Computed values

DFT-r2SCAN predicts that a (110) slab of titanium disilicide (TiSi2) (space group I4/mmm) has a surface energy of 1.4 J/m². DFT-r2SCAN predicts that copper dissolved at low concentration in Mn5Si3-type Zr5Si3 has a heat of solution of Cu of 0.45 eV, a heat of solution of Cu at saturation of 0.58 eV, a change of volume by one atom of Cu of -0.2 Å³ and an excess of the heat at saturation over that from the element of 0.14 eV. r²SCAN+rVV10 predicts that lanthanum dioxymonocyanamide (La2O2(CN2)) (space group P-3m1) has an energy of formation of -2.4 eV per atom. DFT-r2SCAN predicts that Al6Ca4S13 (space group I-43m) has a volume of 28 Å³ per atom. DFT-r2SCAN predicts that W2HfB4 (112) (space group Immm) has a surface energy of 2.3 J/m². DFT-r2SCAN gives Zn5RuNi14N4 (space group P4/m) a density of 8.52 g/cm³, an energy above competing phases of 33 meV/atom, a cohesive energy of 4.22 eV/atom and a states at Fermi level of 0.54 per eV per atom. DFT-r2SCAN predicts that Na8GdGa6Ge5O24(CH4)(BH4) (space group P2) has a volume of 15 Å³ per atom. DFT-r2SCAN gives TiGeSi (space group Cmcm) a density of 5.43 g/cm³, a cohesive energy of 4.89 eV/atom and a states at Fermi level of 0.228 per eV per atom. DFT-HSE06 gives AgNa7Si8O8N8 (space group P1) a calculated band gap of 4.5 eV. DFT-HSE06 predicts that ZnBeS2 (space group Pmn21) has a calculated band gap of 4.4 eV. DFT-r2SCAN gives ZrTmGe4 (100) (space group Amm2) a work function of 4.3 eV. DFT-HSE06 gives Cu2MgSiSe4 (space group I-42m) a calculated band gap of 2.0 eV. DFT-r2SCAN gives the (0001) surface of NbPtAl (space group P63/mmc) a surface energy of 1.6 J/m². DFT-r2SCAN predicts that Al2PbS3 (space group P-31m) has an energy of formation of -0.9 eV per atom. DFT-r2SCAN gives Ti8Al2Pb3N4 (space group Pm) a net moment of 0.0 μB per atom. r²SCAN+rVV10 gives Zn2Cu2ScSr2K (space group P-6m2) a mean surface energy of the equilibrium shape of 0.50 J/m², a share of the equilibrium shape on its main form of face of 52 %, a flatness of the equilibrium shape of 2.7, an elongation of the equilibrium shape of 1, a sphericity of the equilibrium shape of 0.80 and a formation energy of a 5 nm particle of -0.026 eV per atom. DFT-HSE06 gives Li9Ag3As4 (space group I-42m) a calculated least direct gap of 1.09 eV and a calculated band gap with spin-orbit coupling of 1.01 eV. the study of adsorption in HSE06 (starting from r²SCAN+rVV10's structures) predicts that InCuSiS4 (110) (space group I-4) has an adsorption energy of H by HSE06 of -0.22 eV. PET-MAD, on structures that it relaxed and DFT didn't gives NiMg4Te4 (11-20) (space group R3m) (remark: on (11−20), with the saddle 0.23 eV below the gas) a barrier to splitting gaseous H2 by a learned potential, which relaxed the structures of 0.00 eV. DFT-HSE06 gives lithium antimonate (LiSbO3) (space group Pnna) a calculated band gap of 4.3 eV. DFT-r2SCAN predicts that Ac5Ni2Pd2In (space group P4/mbm) has a volume of 28 Å³ per atom. r²SCAN+rVV10 gives 3R-tantalum disulfide (0001) a surface energy of 0.2 J/m². DFT-r2SCAN gives CoLuP (space group Pnma) a volume of 15 Å³ per atom. DFT-HSE06 predicts that LiGaSe2 (space group Pmc21) has a calculated band gap of 2.5 eV. In the lab, LiGaSe2 (Pna21) shows a band gap of 3.66 eV (at 80 K, from the optical absorption edge, on a single crystal).